First-principles data

[PBEsol] cesium diuranate [C2/m, monoclinic]: lattice constant a = 14.49 Å, unit cell dimension b = 4.298 Å, unit-cell edge length c = 7.502 Å, β (conventional cell) = 113.3 degrees
[r²SCAN] TiNb2HfO8 [Pm, monoclinic], substitutional fluorine impurity at the oxygen site (FO) (site 1 of 8), 1/16 substitution: average DOS within approximately ±0.4 eV of the Fermi level = 0.298 states/eV per atom
[PET-MAD-S 1.6 (machine-learned potential)] CuAg6 [R-3m, rhombohedral]: G_VRH = 33.48 GPa, polycrystalline Young's modulus (Hill) = 89.68 GPa, elastic modulus C11 = 148.8 GPa, elastic modulus C12 = 71.99 GPa, elastic modulus C13 = 60.19 GPa, elastic modulus C33 = 154.1 GPa
[r²SCAN] Na3Sr3Sb2Bi [P-62m, hexagonal]: directionally averaged hole effective mass (harmonic mean) = 0.306 m_0
[r2SCAN+D3(BJ)] YI3 [R-3], sheet, 1 layer: IP = 6.85 eV
[LDA] Zr5Pb3Sn [P63/mcm], Al substituting for Sn, 1 in 4 (remark: doubtful: it includes the strain energy of another functional's geometry): energy of substitution = 0.09 eV
[r2SCAN+SOC] LiTl [Pm-3m], (110) surface, 16.9 Å film (remark: doubtful): γ_surf = 0.46 J/m²
[HSE06] SnPd9Hf2 [P4/mmm, tetragonal], neutral antisite hafnium on the palladium sublattice (HfPd) (site 4 of 4), 24-atom host supercell: average DOS within approximately ±0.4 eV of the Fermi level = 0.249 states/eV per atom
[r²SCAN] MnNbAs [P-62m, hexagonal], neutral antisite manganese on the arsenic sublattice (MnAs) (next to 3 Mn and 6 Nb), 27-atom host supercell (remark: not the ground state; doubtful): highest spin moment of any atom = 3.486 μ_B
[HSE12s] FeNb2B2 [P4/mbm, tetragonal], neutral antisite iron on the niobium sublattice (FeNb), 30-atom host supercell: average DOS within approximately ±0.4 eV of the Fermi level = 0.231 states/eV per atom, degree of spin polarisation around EF = 11.31 %, total spin moment per cell = 18.6 μ_B, highest spin moment of any atom = 3.404 μ_B
[evGW0@r2SCAN] (100) MgCaGe surface [Pnma, orthorhombic], 11.1 Å slab: computed lowest direct bandgap = 0.589 eV
[WC] GaZnBa [P-6m2, hexagonal], neutral gallium self-interstitial (Ga(i)), 24-atom supercell, elemental reference states (remark: doubtful: it includes the strain energy of another functional's geometry): defect formation energy = 0.25 eV
[rVV10] TaHf3Se8 [P-3m1, trigonal], neutral vacancy on the selenium sublattice (VSe) (site 1 of 4), 36-atom supercell, elemental reference states: defect formation energy = 3.50 eV
[HSE06] RhTeBr [R3m, rhombohedral]: computed bandgap energy = 1.52 eV
[r²SCAN] Ta7HfC8 [P2/m, monoclinic], neutral antisite hafnium on the tantalum sublattice (HfTa) (site 2 of 5), 32-atom host supercell: average DOS within approximately ±0.4 eV of the Fermi level = 0.284 states/eV per atom
[HSE06] (100) Sn2Ag2Ba surface [I4/mmm, tetragonal], 7.2 Å slab (remark: doubtful: it includes the strain energy of another functional's geometry): γ_surf = 0.73 J/m²
[r²SCAN] Sn3Nb4 [I4/mmm, tetragonal]: ΔEf = -0.15 eV atom⁻¹
[r2SCAN+rVV10] Nb3Ni5Sb5 [P1], Ti substituting for Nb (site 1 of 2), 1 in 6: computed maximum gap around the Fermi energy = 0.521 eV, computed electronic gap between occupied and empty levels = 0.000 eV
[MACE-MPA-0+D3(BJ) (machine-learned potential)] CeSrN2 [R-3m, rhombohedral]: average volume per atom = 17.0 A^3/atom [lab value: volume = 17.00 Å³/atom (diffraction)]
[PBEsol] Cu4Sc2Y2O4Te3Se [I4mm, tetragonal]: directionally averaged hole effective mass (harmonic mean) = 0.443 m_0
[AK13] TiRb3Cl6 [R-3, rhombohedral]: total magnetic moment per atom = 0.10 μB per atom
[PBEsol] TiHfMg2N4 [P2/m, monoclinic]: average volume per atom = 10.4 A^3/atom
[SOGGA11] GaAlNP [Cm], S substituting for P (site 2 of 3), 1 in 9 (remark: doubtful: it includes the strain energy of another functional's geometry): energy of substitution = -0.08 eV
[PET-OMAD-S (machine-learned potential)] Ga3NAsSb [Cm, monoclinic] (remark: without LO-TO splitting): maximum zone-center phonon frequency (no LO-TO splitting) = 563 cm^-1
[r2SCAN+rVV10] (100) CdPb2S3 surface [Imm2, orthorhombic], 6.3 Å slab (remark: doubtful): work function φ = 4.47 eV
[SCAN+rVV10] SnInNi3S2 [R-3m, rhombohedral], substitutional zinc impurity at the indium site (ZnIn), 1/4 substitution: average DOS within approximately ±0.4 eV of the Fermi level = 0.429 states/eV per atom
[HSE06] (100) Zn3Mg2S5 surface [Imm2, orthorhombic], 5.8 Å slab: computed lowest direct bandgap = 3.843 eV
[PBEsol] InAl2GaMg2O8 [Cm, monoclinic]: ΔEf = -2.54 eV atom⁻¹
[PBEsol] Cd2ZnBeSeTe3 [Cm, monoclinic]: average volume per atom = 27.8 A^3/atom
[PBEsol] Li2MgIn [Fm-3m]: ΔEf = -0.25 eV atom⁻¹
[r2SCAN+rVV10] AlCr3Zn2Se8 [R-3m, rhombohedral], neutral vacancy on the selenium sublattice (VSe) (next to 1 Al, 2 Cr and 1 Zn), 28-atom supercell, elemental reference states (remark: doubtful: it includes the strain energy of another functional's geometry): defect formation energy = 3.42 eV
[BEEF-vdW] GaPd5P [P4/mmm, tetragonal], substitutional indium impurity at the gallium site (InGa), 1/4 substitution: energy of substitution = 0.06 eV